{"formula": "cubic elemental silver", "sg": "Fm-3m, no. 225", "xc": "DFT-PBE", "bulk modulus B_0 [GPa]": 92, "experiment": "bulk modulus = 101 GPa"}
{"formula": "trigonal InGaAlP3(11-20) surface", "sg": "P3m1, no. 156", "case": "film 4.0 angstroms in thickness", "xc": "DFT-PBE", "theoretical E_g [eV]": 2.03}
{"formula": "orthorhombic zirconium monogermanide(010) surface", "sg": "Pnma, no. 62", "case": "film 5.9 angstroms in thickness", "xc": "PET-OMat-S (machine-learned potential)", "surface energy σ [J/m²]": 1.43}
{"formula": "rhombohedral lithia", "sg": "R-3m, no. 166", "case": "Cd on the Li site, biaxial ε_∥ = +1.6% on (111), doping level 1/16", "xc": "PBEsol+D3(BJ)", "remark": "doubtful: the moment doesn't fit the electron count, so bands are partly filled on this k-mesh", "net spin magnetisation per cell [μ_B]": 0.531, "largest local spin magnetic moment μ_spin [μ_B]": 0.064}
{"formula": "monoclinic MoSSe", "sg": "Cm, no. 8", "case": "nanosheet, 1 ML", "xc": "DFT (LDA)", "remark": "doubtful", "hole effective mass (harmonic mean over directions) [m_0]": 0.589}
{"formula": "TaMoS3Te", "sg": "P3m1", "case": "neutral Ta vacancy, 24-atom cell, from the pure elements", "xc": "DFT (LDA)", "remark": "doubtful: it includes the strain energy of another functional's geometry", "defect formation enthalpy ΔH_f [eV]": 5.81}
{"formula": "C40 HfSn2(0001) surface", "case": "film 7.6 angstroms in thickness", "xc": "DFT-PBEsol", "surface energy σ [J/m²]": 1.37}
{"formula": "Al6SbAs5", "sg": "P31m", "case": "(10-10) surface, 12.2 Å film", "xc": "SCAN", "electron affinity (EA) [eV]": 3.85}
{"formula": "monoclinic zinc metastannate(001) surface", "sg": "C2/m, no. 12", "case": "film 22.9 angstroms in thickness", "xc": "DFT-PBE", "theoretical E_g [eV]": 1.61, "experiment": "ZnSnO3 (phase not stated): band gap = 3.5 eV (1e+20 carriers per cm³)"}
{"formula": "orthorhombic Ta3Nb3Sn2", "sg": "Pmm2, no. 25", "xc": "DFT-PBE", "remark": "doubtful: it includes the strain energy of another functional's geometry", "ΔE_f [eV/atom]": -0.08}
{"formula": "Fe5Ni2", "sg": "C2/m", "case": "(100) surface, 12.2 Å film", "xc": "DFT-PBEsol", "E_vac − E_F [eV]": 4.74}
{"formula": "cubic Cu4OSe", "sg": "P-43m, no. 215", "case": "Br on the Se site, 1 in every 4 substituted", "xc": "r²SCAN+SOC", "energy of substitution [eV]": 2.20}
{"formula": "trigonal AgCu2(11-20) surface", "sg": "P-3m1, no. 164", "case": "film 5.4 angstroms in thickness", "xc": "DFT-r2SCAN", "theoretical E_g [eV]": 0.00}
{"formula": "orthorhombic titanium orthosilicate(010) surface", "sg": "Cmmm, no. 65", "case": "film 6.2 angstroms in thickness", "xc": "DFT (LDA)", "surface energy σ [J/m²]": 1.07}
{"formula": "cesium iodide", "case": "film with its surfaces parallel to the (001) planes, approximately 8 Å thick", "xc": "DFT-PBEsol", "cell parameter a [Å]": 5.405, "⟨d_NN⟩ [Å]": 3.750, "out-of-plane distance between the outermost atoms [Å]": 3.790}
{"formula": "monoclinic In2GaAlAs3P", "sg": "Cm, no. 8", "xc": "DFT-r2SCAN", "remark": "doubtful: it includes the strain energy of another functional's geometry", "mixing energy relative to In2GaAlAs4 and In2GaAlP4 in the Cm structure [meV per atom]": 5.155}
{"formula": "cubic BaTiO3", "sg": "Pm-3m", "xc": "DFT-PBEsol", "ΔE_f [eV/atom]": -3.22, "experiment": "BaTiO3 (P4mm): formation enthalpy = -1659.8 kJ/mol (298 K)"}
{"formula": "chalcopyrite CdSiAs2", "sg": "I-42d", "case": "(110) surface, 8.5 Å film", "xc": "PET-OMAD-S (machine-learned potential)", "surface energy σ [J/m²]": 0.59}
{"formula": "trigonal HfSnS4", "sg": "P-3m1, no. 164", "case": "Fe on the Hf site, 1 in every 4 substituted", "xc": "DFT (LDA)", "remark": "doubtful: it includes the strain energy of another functional's geometry", "energy of substitution [eV]": 5.07}
{"formula": "zinc-blende SnC", "sg": "F-43m", "case": "(110) surface, 8.9 Å film, hydrogen-capped", "xc": "HSE06+D3(BJ)", "theoretical E_g [eV]": 2.56}
{"formula": "rhombohedral Hf3NbC4(11-20) surface", "sg": "R-3m, no. 166", "case": "film 8.1 angstroms in thickness", "xc": "DFT-PBE", "DOS near E_F (about ±0.2 eV) [states/eV per atom]": 0.320}
{"formula": "trigonal RuCoNi(11-20) surface", "sg": "P3m1, no. 156", "case": "film 6.4 angstroms in thickness", "xc": "vdW-DF-cx", "remark": "doubtful", "net magnetization [μB per atom]": 0.71}
{"formula": "Cr2NCl", "sg": "P3m1", "xc": "DFT-PBE", "remark": "doubtful: it includes the strain energy of another functional's geometry", "ΔE_f [eV/atom]": -0.27}
{"formula": "orthorhombic Ti2GeSi3", "sg": "C222, no. 21", "case": "neutral Ti-site vacancy (site 3 of 3), simulation box of 24 atoms", "xc": "DFT-PBEsol", "DOS near E_F (about ±0.4 eV) [states/eV per atom]": 0.453}